Calculated properties

When the (001) surface plane of coldwellite (Pd3Ag2S) (3.6 Å film) is calculated with DFT (PBEsol), the theoretical energy gap is 0.00 eV. Experiment gives bulk Pd3Ag2S (phase not stated) a band gap of 0 eV (a metal, no gap).

When Sn3SiSe6O2 (space group C222) is calculated with DFT (r2SCAN), the theoretical energy gap is 0.00 eV.

We ran HSE06+D3 on rhombohedral Bi2Se2Te (space group R3m, no. 160) and found that its theoretical energy gap is 0.83 eV. As measured, Bi2Se2Te (alloy, R-3m) has a band gap of 0.25 eV (ARPES at 10-80 K).

When the (010) surface plane of orthorhombic zinc metasilicate (ZnSiO3) (space group Pnc2, no. 30) (10.8 Å film) is calculated with r2SCAN+D3(BJ)-ATM, the theoretical energy gap is 3.51 eV.

When the (010) monoclinic Fe2Co2Al7 surface (space group C2/m, no. 12) (7.4 Å film) is calculated with HSE03, the theoretical energy gap is 0.00 eV.

We ran HISS on the (010) monoclinic Y5CS5 surface (space group C2/m, no. 12) (8.1 Å film) and found that its theoretical energy gap is 0.00 eV.

When the (010) orthorhombic HgZn2SSe2 surface (space group Imm2, no. 44) (8.1 Å film) is calculated with hybrid DFT (HSE06), the theoretical energy gap is 1.91 eV.

When tetragonal Zr3Pd4As4 (space group I-42m, no. 121) is calculated with HISS, the theoretical energy gap is 0.79 eV.

When the (11-20) trigonal Ag4CuIn surface (space group P3m1, no. 156) (4.4 Å film) is calculated with AM05, the theoretical energy gap is 0.00 eV.

When orthorhombic Y2ScAu (space group Imm2, no. 44) is calculated with LDA (VWN), the theoretical energy gap is 0.00 eV.

We ran hybrid DFT (HSE06) on Nb3MoCo3 (space group P6mm) and found that its theoretical energy gap is 0.00 eV.

When rhombohedral Ag7Cu2 (space group R-3, no. 148) is calculated with HISS, the theoretical energy gap is 0.00 eV.

When trigonal ScInCrWO8 (space group P3m1, no. 156) is calculated with r2SCANh, the theoretical energy gap is 3.02 eV.

We ran DFT (r2SCAN) on the (110) tetragonal Hf2MnRh surface (space group P4/mmm, no. 123) (8.9 Å film) and found that its theoretical energy gap is 0.00 eV.

We ran HISS on cubic HfFe2Ge (space group Fm-3m, no. 225) and found that its theoretical energy gap is 2.19 eV.

We ran hybrid DFT (HSE06) on orthorhombic In2AlGa5Sb2As6 (space group Fmm2, no. 42) and found that its theoretical energy gap is 0.74 eV.

When the (100) orthorhombic La2Pd2Cu surface (space group Immm, no. 71) (4.5 Å film) is calculated with hybrid DFT (HSE06), the theoretical energy gap is 0.00 eV.

When the (11-20) surface of TlSbTeO6 (space group P312) (5.3 Å film) is calculated with EV93, the theoretical energy gap is 2.46 eV.

When the (100) surface of PbO2 (space group I4/m) (11.2 Å film) is calculated with DFT (r2SCAN), the theoretical energy gap is 0.24 eV. Measurements on bulk PbO2 (β, P42/mnm) find an optical gap of 1.7 eV.

We ran hybrid DFT (HSE06) on the (001) monoclinic Pd3AsSe surface (space group C2/m, no. 12) (12.8 Å film) and found that its theoretical energy gap is 0.00 eV.

We ran hybrid DFT (HSE06) on the (001) monoclinic Au3Ag4Sn2 surface (space group C2/m, no. 12) (16.7 Å film) and found that its theoretical energy gap is 0.00 eV.

We ran DFT (r2SCAN) on the (10-10) hexagonal Ti2PtAl3 surface (space group P6_3/mmc, no. 194) (4.5 Å film) and found that its theoretical energy gap is 0.00 eV.

We ran HSE03 on a (110) film of Y3Pt2Ni (about 12 Å thick ({110} on the underlying cubic axes), with Au for the outermost Pt) and found that its theoretical energy gap is 0.00 eV.

We ran v2-sregTM on the (0001) rhombohedral TiW3 surface (space group R-3m, no. 166) (5.5 Å film) and found that its theoretical energy gap is 0.00 eV.

We ran HISS+SOC on a (100) film of Ba2As (about 10 Å thick, with La for the outermost Ba) and found that its theoretical energy gap is 0.00 eV.

When a (100) film of LaAg2Zn2 (about 8 Å thick (on the ordered crystal's own axes)) is calculated with hybrid DFT (HSE06), the theoretical energy gap is 0.00 eV.

When monoclinic CoCrP2 (space group P2_1/m, no. 11) is calculated with r2SCAN+SOC, the theoretical energy gap is 0.00 eV.

When Ti3RhPt2 (space group P4/mmm) is calculated with DFT (LDA), the theoretical energy gap is 0.00 eV.

When the (001) surface of Y4CuIn (space group P21/m) (8.4 Å film) is calculated with HISS, the theoretical energy gap is 0.00 eV.

We ran hybrid DFT (HSE06) on tetragonal Ga4AlP4As (space group I-4m2, no. 119) and found that its theoretical energy gap is 2.11 eV.

We ran HSEsol on monoclinic MgTl2SiTe3Se (space group Cm, no. 8) and found that its theoretical energy gap is 1.06 eV.

We ran rev-vdW-DF2 on monoclinic AlInB2Sb3As (space group Cm, no. 8) and found that its theoretical energy gap is 0.00 eV.